BiCu3S3 [P212121], -1.2% isotropic strain within the (100) plane / DFT (PBE) / cell length a: 6.966 Å / unit-cell parameter b: 7.628 Å / c lattice constant: 10.28 Å / D_calc: 6.028 g/cc / average distance from each atom to its closest neighbor: 2.307 Å / minimum first-shell distance around S: 2.242 Å; vs measured: BiCu3S3 (P212121): a = 6.706 Å (300 K, powder XRD, on the paper's own axes); unstrained BiCu3S3 (wittichenite, P212121): density = 6.19 g/cm³ (synthetic)
TaNb2VO10 [Pm], at 6 GPa / PET-OMAD-S (machine-learned potential) / V/N: 12.0 Å3/atom